DFT results

Q: What does PET-OMat-S (machine-learned potential) give for Na3BSe3 (space group C2/c, No. 15)?
A: The cell volume per atom is 24 Å³/atom.

As measured, GaAs (F-43m) has a volume of 22.59 Å³/atom (diffraction).
Task: estimate the MACE-MPA-0 (machine-learned potential) result for GaAs (gallium arsenide).
Answer: cell volume per atom 24 Å³/atom

Task: estimate the PBEsol result for NaCoF4 (sodium cobalt fluoride) (space group Cmmm, No. 65).
Answer: cell volume per atom 13 Å³/atom

Experimentally, NiP2 (C2/c) has a volume of 14.59 Å³/atom (diffraction).
Task: estimate the MACE-MPA-0 (machine-learned potential) result for pyrite-type NiP2.
Answer: cell volume per atom 14 Å³/atom

As measured, CuAlS2 (I-42d) has a volume of 18.57 Å³/atom (diffraction).
Q: What does r²SCAN give for chalcopyrite CuAlS2?
A: The cell volume per atom is 18 Å³/atom.

Q: What does MACE-MPA-0 (machine-learned potential) give for Cu3AgO2 (copper silver oxide) (space group R-3m, No. 166)?
A: The cell volume per atom is 15 Å³/atom.

Task: estimate the PBEsol result for Y2LuScO6 (space group R3).
Answer: cell volume per atom 14 Å³/atom

Experiment gives InS (Pnnm) a volume of 23.29 Å³/atom (diffraction).
Q: What does PET-OMat-S+D3(BJ) (machine-learned potential) give for InS (space group R3m)?
A: The cell volume per atom is 26 Å³/atom.